DFT results

When fluorite-type AuIn₂ is calculated with PBEsol, the dimensionless electron–phonon coupling λel-ph is 0.394 and the electron mean free path λ (300 K) is 15.40 nm.
We ran r2SCAN on LaWO₄ (Cmmm, orthorhombic) and found that its formation energy per atom is -2.69 eV/atom.
We ran HISS+SOC on KTaF₆ (P4₂/mcm, tetragonal) and found that its calculated minimum vertical band gap is 9.623 eV.
We ran HSE06 on Hg₂Pb₂AsP₂Sb (C2, monoclinic) and found that its formation energy per atom is 0.14 eV/atom.
When Ru₂NiAl₃ (P3̄m1, trigonal) (at 7.5 gigapascals) is calculated with revTPSS, the density of electronic states g(E) within roughly 0.2 eV on either side of the Fermi level is 0.220 states/eV per atom.
When BaPt₂As₂ (I4/mmm, tetragonal) is calculated with SCAN+rVV10, the density of electronic states g(E) within roughly 0.2 eV on either side of the Fermi level is 0.434 states/eV per atom.
We ran PET-OMat-S (machine-learned potential) on MgTlBiCl6 (P312) (remark: without LO-TO splitting) and found that its maximum zone-center phonon frequency (no LO-TO splitting) is 260 cm⁻¹.
We ran MACE-MPA-0 (machine-learned potential) on CdHgSSe (R3m, rhombohedral) and found that its formation energy per atom is -0.40 eV/atom.
When ordered BeS₀.₅Se₀.₅ (I4̄2d, tetragonal) (at 16 gigapascals) is calculated with HISS, the calculated minimum vertical band gap is 3.807 eV.
When GeSb4STe6 (P-3m1) is calculated with r²SCAN+rVV10 (remark: doubtful: the gap is so narrow that the bands may be inverted), the mh* (harmonic average over directions) is 0.091 m_e.
We ran r2SCAN on MgCd3S3Se (P3m1) (at 4 GPa) and found that its average volume per atom is 24.0 Å^3/atom.
We ran r2SCAN on MgBe₂Se₃ (Cc, monoclinic) (with the lattice vectors of MgBe₂S₃) and found that its average distance from each atom to its closest neighbor is 2.173 Å and its avg. 1NN shell distance (Se site) is 2.170 Å.
We ran r²SCAN+SOC on YPt6Sb (P4/mmm) and found that its density of electronic states g(E) within roughly 0.2 eV on either side of the Fermi level is 0.344 states/eV per atom.
We ran BLYP+D3(BJ) on BN (F4̄3m, cubic) (biaxially strained by -0.5% in the (111) plane) and found that its average volume per atom is 6.0 Å^3/atom. In experiments on unstrained BN (F-43m), the volume is 5.91 Å³/atom (diffraction).
When YPd7 (Fm-3m) is calculated with r2SCAN, the formation energy per atom is -0.46 eV/atom.
When Nb2W3Al (R-3m) is calculated with r2SCAN, the density of electronic states g(E) within roughly 0.2 eV on either side of the Fermi level is 0.501 states/eV per atom, the unscreened plasma energy in the basal plane is 4.413 eV, the orientationally averaged ρλ figure of merit is 12.92 10⁻¹⁶ Ω m², the basal-plane resistivity scaling figure of merit (ρ0λ) is 12.40 10⁻¹⁶ Ω m² and the c-axis resistivity–mean free path product is 14.09 10⁻¹⁶ Ω m².